Simulation summary

We ran vdW-DF3-opt2 on trigonal TiMoSSe3 [#156] (+1.6% (0001) biaxial strain) and found that its mean atomic volume is 20.8 A^3/atom.
We ran PBEsol+SOC on monoclinic NiRhCu8 [#10] and found that its D(E) averaged from about 0.2 eV below to about 0.2 eV above EF is 0.548 states/eV per atom.
We ran r2SCAN+D3(BJ)+SOC on Na4RaP2 [R-3m] and found that its hole eff. mass (directional harmonic avg.) is 0.462 mₑ.
When monoclinic Ca2HfVN4 [#10] is calculated with r²SCAN, the conventional-cell β is 108.2 deg.
When rhombohedral potassium tribromide (KBr3) [#166] is calculated with HSE, the lattice parameter along the a axis is 5.347 Å, the c is 23.35 Å, the mass per unit volume is 2.403 g/cm3, the mean nearest-neighbor separation is 2.745 Å and the average nearest-neighbor distance for bromine atoms is 2.536 Å.
When orthorhombic TiV3Rh2Pt2 [#69] is calculated with GGA-PBEsol, the K0 is 251 GPa.
When gamma-indium monoselenide (-1.2% (0001) biaxial strain) is calculated with DFT-LDA, the mean atomic volume is 27.8 A^3/atom.
When NiAl2 [Immm] is calculated with RPA@r2SCAN, the ΔHf is -0.39 eV atom⁻¹.
When cubic NaLi3HfS4 [#215] is calculated with AM05, the K0 is 21 GPa.
When TiCuGa2 [P4/mmm] is calculated with GGA-PBEsol, the mean ρ0 × λ over crystal directions is 13.83 10⁻¹⁶ Ω m², the resistivity–mean free path product in the basal plane is 16.52 10⁻¹⁶ Ω m², the ρλ figure of merit for c-axis transport is 10.42 10⁻¹⁶ Ω m², the Poisson's ratio from the Hill-averaged bulk and shear moduli is 0.259, the polycrystalline longitudinal sound velocity is 5.598 km s⁻¹ and the aggregate shear-wave velocity VS is 3.190 km s⁻¹.
When monoclinic Rb4Au2HCl [#10] is calculated with GGA-PBEsol, the K0 is 12 GPa.
We ran GGA-PBEsol on orthorhombic IrAl5 [#47] (+0.8% (010) biaxial strain) and found that its calculated band-gap energy is 0.00 eV.
When tetragonal InGaN2 [#122] (+0.5% (001) biaxial strain) is calculated with HLE16, the calculated minimum direct energy gap is 1.203 eV. Experiment gives In0.5Ga0.5N (alloy, wurtzite, P63mc) a band gap of 1.75 eV (film, 295 K, optical absorption).
We ran BEEF-vdW on tetragonal Y2ZnIn [#139] and found that its mean atomic volume is 25.1 A^3/atom.
When AlB2-type NbB2 [P6/mmm] is calculated with GGA-PBEsol, the mean atomic volume is 9.1 A^3/atom.
We ran HSE on Mn3Zn2Al [Cmmm] and found that its ΔHf is -0.08 eV atom⁻¹.
We ran r²SCAN on rhombohedral Au3GaAlSb5 [#160] and found that its mean atomic volume is 29.1 A^3/atom.
We ran HSE on cubic MgY3O [#221] and found that its ΔHf is -1.25 eV atom⁻¹.
We ran PET-OMat-S (machine-learned potential) on tetragonal HfPb2SiO8 [#119] and found that its K0 is 135 GPa.
We ran HSE on cubic TiCu2 [#227] and found that its magnetic moment is 0.80 Bohr magnetons per atom.
We ran GGA-PBEsol on tetragonal Ti2NbIr [#131] and found that its lowest zone-centre optic mode frequency (negative when imaginary) is 118.3 cm⁻¹, its phonon-limited basal-plane resistivity at room temperature is 49.99 μΩ·cm, its 300 K lattice-scattering resistivity along c is 58.57 μΩ·cm, its total EPC strength λ is 0.730 and its 300 K electron mean free path is 2.226 nm.
We ran GGA-PBEsol on rhombohedral Na2LiAg3C6 [#155] and found that its direction-averaged optical dielectric constant is 3.846 and its n∞ (orientational average) is 1.961.
We ran HSE on orthorhombic ZrPd3Au2 [#65] (-1% (001) biaxial strain) (remark: without LO-TO splitting) and found that its highest Γ-point phonon frequency is 199 cm⁻¹.
We ran vdW-DF-cx on triclinic HfTiSn2S4Se4 [#1] (remark: doubtful: it includes the strain energy of another functional's geometry) and found that its ΔHf is -0.87 eV atom⁻¹.